Calculated properties

Li3MnO2F2 (space group Cmmm)
functional: r²SCAN
slowest magnon speed: 0.28 km/s

Ti8FeRh3 (space group P4/mmm)
functional: r²SCAN with spin–orbit coupling
orbital moments (spins along c, Fe): 0.020 μB
orbital moments (spins along a, Fe): 0.019 μB

Lu3ScO6 (space group R-3), interstitial Lu, in the growth that favours it most
functional: r²SCAN with HSE06 band edges
formation energy with Fermi level at valence band top (charge +1): -0.64 eV

Fe5Cu (space group Cmmm)
functional: r²SCAN with spin–orbit coupling
orbital moments (spins along b, Cu): 0.014 μB

HfZrS6 (space group Pm)
functional: HSE06 with spin–orbit coupling
undoped Seebeck coefficient (900 K): -266 μV/K

Ag3Hf2F14 (space group P-1)
functional: r²SCAN
field gradient Vzz (Hf): -10.7 ×10²¹ V/m²
field gradient's asymmetry (Hf): 0.83
quadrupole coupling size (Hf): 870 MHz
highest NQR line (Hf): 173 MHz

β-CdP2 (space group P43212), electrons
functional: HSE06 with spin–orbit coupling
Seebeck coefficient at 600 K (doping 1e+18 per cm³): -603 μV/K
Seebeck coefficient at 600 K (doping 1e+19 per cm³): -406 μV/K
Seebeck coefficient at 600 K (doping 1e+20 per cm³): -213 μV/K
Seebeck coefficient at 600 K (doping 1e+21 per cm³): -75 μV/K

Zn3Al2SeS5 (space group R3)
functional: r²SCAN
refractive indices for light polarised (across c): 2.250
refractive indices for light polarised (along c): 2.261

Ti5CoSb3 (space group P6_3/mcm)
functional: r²SCAN with spin–orbit coupling
magnetic anisotropy constant: 0.0032 MJ/m³
magnetic anisotropy energy: 0.0031 meV per magnetic atom

beta-Ca2SiO4 (space group P2_1/c), As atom occupying a Si lattice site, at the chemical potential limit most favorable to the defect
functional: r²SCAN with HSE06 band edges
formation energy with Fermi level in mid gap: 0.72 eV

MgNi3B2 (space group P6_422), negative charge carriers (e⁻)
functional: r²SCAN with spin–orbit coupling
remark: The undoped crystal's own electrons and holes change the coefficient by 10 μV/K or more up to 10²¹ per cm³ at 300 K, up to 10²¹ at 600 K and up to 10²¹ at 900 K, and the second set's often at heavier doping and lower temperature too. Those values, of which some even have their sign reversed, hang on the overlap, and on giving electrons and holes the same relaxation time. r2SCAN can close a real gap
Seebeck coefficient at 300 K (doping 1e+21 per cm³): -2 μV/K

Ca2PaIr2 (space group C2/c)
functional: r²SCAN
quadrupole coupling size (Ir): 371 MHz
highest NQR line (Ir): 208 MHz

Pd9PtAg2 (space group P4/mmm)
functional: r²SCAN with spin–orbit coupling
orbital moments (spins along c, Pt): 0.159 μB
orbital moments (spins along [110], Pt): 0.244 μB

hexagonal K3Sb(0001)/cubic BAs(111)B stack
functional: r²SCAN+rVV10
interface dipole: -3.36 eV

Sc2MnNi9 (space group P4/mmm)
functional: r²SCAN with spin–orbit coupling
orbital moments (spins along c, Mn): 0.013 μB
orbital moments (spins along a, Mn): 0.012 μB

Ca2FeMoO6 (space group P21/c)
functional: r²SCAN+U
net moment: 0.4 μB/atom
expt.: saturation moment per atom = 0.36 μB (B-site ordered monoclinic double perovskite, ceramic, 5 K, SQUID magnetometry)

Mg2Pd3Au2 (space group C2/m)
functional: r²SCAN
field gradient Vzz (Au): 11.3 ×10²¹ V/m²
field gradient's asymmetry (Au): 0.06

CaSc2O4 (space group Cmcm), Fe atom occupying a Sc lattice site, at the chemical potential limit most favorable to the defect
functional: r²SCAN with HSE06 band edges
formation energy with Fermi level at valence band top (charge +2): -1.96 eV
formation energy with Fermi level at valence band top (charge +1): -1.00 eV

TlBiS2 (space group R-3m), antisite S on the Bi sublattice
functional: HSE
remark: further charges may be stable
transition level above valence band (+1/-1): 0.24 eV
transition level below conduction band (+1/-1): 0.59 eV

orthorhombic SrCuO2
functional: r²SCAN shifted to the HSE06 gap
Abbe number: 11

TeO2 (space group C2/c), Nb atom occupying a Te lattice site, at the chemical potential limit most favorable to the defect
functional: r²SCAN+rVV10 with HSE06 band edges
remark: further charges may be stable
formation energy with Fermi level at valence band top (charge +1): 0.81 eV
formation energy with Fermi level at valence band top (charge 0): 2.75 eV
formation energy with Fermi level at valence band top (charge -1): 4.52 eV
formation energy with Fermi level at valence band top (charge -2): 8.03 eV
formation energy with Fermi level at valence band top (charge -3): 11.26 eV

Pd4Ag (space group Immm)
functional: r²SCAN with spin–orbit coupling
magnetic anisotropy constant: 1.00 MJ/m³
magnetic anisotropy energy: 0.12 meV per magnetic atom

Ba8Sn2Sb (space group C2/m)
functional: r²SCAN
states at Fermi level with spin-orbit coupling: 0.30 per eV per atom

pyrochlore Sc2Si2O7, neutral Si-site vacancy, Si-rich growth conditions
functional: r²SCAN
defect formation energy: 13.9 eV

Y3Co5B2 (space group P4/mbm)
functional: r²SCAN
best other order less best altermagnet: 0.5 meV per magnetic atom

RbTlHg2Br6 (space group C2/c)
functional: r²SCAN+rVV10
field gradient Vzz (Hg): 36.6 ×10²¹ V/m²
field gradient's asymmetry (Hg): 0.64
quadrupole coupling size (Hg): 343 MHz
highest NQR line (Hg): 183 MHz

Pd12Au6Sb (space group R-3)
functional: r²SCAN
field gradient Vzz (Au): -0.90 ×10²¹ V/m²
field gradient's asymmetry (Au): 0.47
quadrupole coupling size (Au): 11.9 MHz
highest NQR line (Au): 6.18 MHz

KHCO3 (space group P2_1/c), valence-band holes
functional: r²SCAN with spin–orbit coupling
remark: The holes are so heavy that they may hop rather than move in bands, which the calculation assumes
highest power factor over relaxation time (300 K): 9.4 ×10¹⁰ W/(m K² s)

AuIrS2 (space group C2/c)
functional: r²SCAN
field gradient Vzz (Au): -38.1 ×10²¹ V/m²
field gradient's asymmetry (Au): 0.20
quadrupole coupling size (Au): 504 MHz
highest NQR line (Au): 254 MHz
field gradient Vzz (Ir): 20.7 ×10²¹ V/m²
field gradient's asymmetry (Ir): 0.74

MgCu2 (space group Fd-3m)
functional: revPBE+D3
bulk modulus: 114 GPa
expt.: bulk modulus = 89.4 GPa (Voigt average from measured stiffnesses)

Bi3InSe6 (space group R3m), valence-band holes
functional: HSE06 with spin–orbit coupling
highest power factor over relaxation time (300 K): 5.6 ×10¹⁰ W/(m K² s)
highest power factor over relaxation time (600 K): 15 ×10¹⁰ W/(m K² s)
highest power factor over relaxation time (900 K): 28 ×10¹⁰ W/(m K² s)

Mn2ZnGa (space group P4/mmm)
functional: r²SCAN with spin–orbit coupling
magnetic anisotropy constant: 0.031 MJ/m³
magnetic anisotropy energy: 0.0054 meV per magnetic atom